Calculated properties

crystal	space group	case	functional	remark	result	experiment
Al4As4CdSe	R3m	-	r2SCAN meta-GGA	without LO-TO splitting	highest phonon wavenumber at q = 0 (without LO–TO splitting) 392 cm-1	-
HfPdAgAl	F-43m	-	PET-OMat-S (machine-learned potential)	without LO-TO splitting	highest phonon wavenumber at q = 0 (without LO–TO splitting) 213 cm-1	-
Ni3Sn-type InNi3	-	(11-20) in-plane biaxial strain of +1.5%	PBEsol+DMFT	-	calculated band gap Eg 0.00 eV	unstrained InNi3 (P63/mmc): band gap = 0 eV (a metal, no gap)
CsPdBr3	C2/m	-	MVS	-	calculated band gap Eg 1.35 eV	-
ZrNb3	Fm-3m	-	vdW-DF-cx	-	volume per atom 18.5 Å³/atom	-
Cr3Si-type PtTi3	-	+3% shear deformation between [001] and [110]	HSE06 hybrid DFT	-	calculated band gap Eg 0.00 eV	unstrained PtTi3 (Pm-3n): band gap = 0 eV (a metal, no gap)
hafnium tantalum carbide Hf3TaC	Pm-3m	-	HISS	-	Poisson's ratio (Hill) 0.277; polycrystalline longitudinal sound velocity 4.625 km/s; polycrystalline shear wave velocity 2.567 km/s; elastic Debye temperature θD 323.5 K	-
magnesium platinum oxide MgPtO3	R3c	-	optB86b-vdW	-	mh* (harmonic average over directions) 1.722 mₑ	-
cesium rubidium copper phosphide Cs3RbCu2P2	Pm	-	DFT (PBEsol)	without LO-TO splitting	highest phonon wavenumber at q = 0 (without LO–TO splitting) 347 cm-1	-
titanium zirconium nickel antimonide Ti2ZrNi4Sb4	I-42m	+3% shear deformation between [100] and [001]	HSE06 hybrid DFT	-	softest optical mode frequency at q = 0 (negative if unstable) 102.7 cm-1	-
zinc titanium oxide Zn6TiO8	Fm-3m	-	LDA+U	-	compression modulus 176 GPa	-
RbAuSeTe2	C2/c	-	MACE-MPA-0 (machine-learned potential)	-	enthalpy of formation -0.45 eV atom⁻¹	-
Hg4SSeTe2	R3m	-	DFT (PBEsol)	-	enthalpy of formation -0.12 eV atom⁻¹	-
AgAl3 intermetallic	Cmcm	-	r2SCAN meta-GGA	without LO-TO splitting	highest phonon wavenumber at q = 0 (without LO–TO splitting) 312 cm-1	-
yttrium nitride Y2N	R-3m	-	HSE06+D3(BJ)	without LO-TO splitting	highest phonon wavenumber at q = 0 (without LO–TO splitting) 404 cm-1	-
calcium yttrium silver germanide CaYAg2Ge2	P-3m1	-	PET-OMat-S (machine-learned potential)	-	elastic modulus C44 30.70 GPa; Poisson's ratio (Hill) 0.268; polycrystalline longitudinal sound velocity 4.090 km/s; polycrystalline shear wave velocity 2.304 km/s; elastic Debye temperature θD 271.6 K	-
Cs2SiAsP	Ima2	-	PET-OMAD-S+D3(BJ) (machine-learned potential)	-	volume per atom 31.0 Å³/atom	-
Cd6S2Te3Se	P1	-	DFT (PBEsol)	-	enthalpy of formation -0.48 eV atom⁻¹	-
zirconium niobium vanadium nitride Zr2NbVN4	Pmm2	-	PBEsol+DMFT	-	calculated band gap Eg 0.00 eV	-
yttrium gold telluride YAuTe2	R-3m	-	DFT (PBEsol)	-	elastic modulus C13 39.96 GPa; elastic modulus C33 146.8 GPa; elastic modulus C44 1.46 GPa; Poisson's ratio (Hill) 0.423	-
S7SeTi2W2	P3m1	(0001) in-plane biaxial strain of +1.5%	rVV10	-	density of states within about 0.4 eV of the Fermi energy 0.322 states/eV per atom; E_strained − E_unstrained 6.063 meV/atom; mean in-plane normal stress in the tension-positive convention 3.216 GPa	-
iron boride FeB2	Pnma	at 5 GPa	PBEsol+DMFT	-	largest lasting magnetic moment of any d shell in the paramagnetic regime 0.039 μB; largest equal-time local magnetic moment of any d shell 1.643 μB	-
Pd2CuIn	I4/mmm	-	N12	-	density of states within about 0.2 eV of the Fermi energy 0.246 states/eV per atom; mean Fermi speed 10.24 10⁵ m/s; isotropically averaged Drude plasma energy 6.906 eV; ab-plane unscreened plasma frequency 6.068 eV; unscreened plasma frequency along c 8.332 eV; (ρλ)_avg over directions 11.12 10⁻¹⁶ Ω m²	-
Ge3Mg2S3Se2	R-3m	-	DFT (PBEsol)	-	elastic Debye temperature θD 383.5 K	-
TiWCoCu	Pmmm	-1% uniaxial strain along [001]	HISS	-	calculated band gap Eg 0.00 eV	-
cadmium mercury sulfide CdHgS2	C2	-	HSE06+D3(BJ)	-	calculated band gap Eg 1.67 eV	-
Cd4SeTe3	Cmmm	-	PET-OMat-S (machine-learned potential)	-	enthalpy of formation -0.32 eV atom⁻¹	-
C2HfMo3N2	P-3m1	-	DFT (PBEsol)	-	softest optical mode frequency at q = 0 (negative if unstable) 112.1 cm-1	-
Ru3Sb2	P-3m1	-	HSE06 hybrid DFT	-	density of states within about 0.2 eV of the Fermi energy 0.397 states/eV per atom; modulus of rigidity (Hill average) 72.79 GPa; VRH-averaged elastic modulus E 194.1 GPa; elastic modulus C11 309.3 GPa; elastic modulus C12 152.3 GPa; elastic modulus C13 145.6 GPa	-
Br2Cl4Cs2S	I4/mmm	-	DFT (PBEsol)	-	static k value 8.0	-
Al2BIn2Sb5	Imm2	-	r2SCAN meta-GGA	-	softest optical mode frequency at q = 0 (negative if unstable) 42.60 cm-1	-
indium gallium phosphide InGaP2	Cm	-	r2SCAN meta-GGA	-	unit cell dimension a 14.95 Å; unit-cell parameter b 3.993 Å; unit cell dimension c 9.557 Å; density ρ 4.471 g/cm³; ⟨dNN⟩ 2.410 Å; interaxial angle β in the conventional cell 105.7 °	-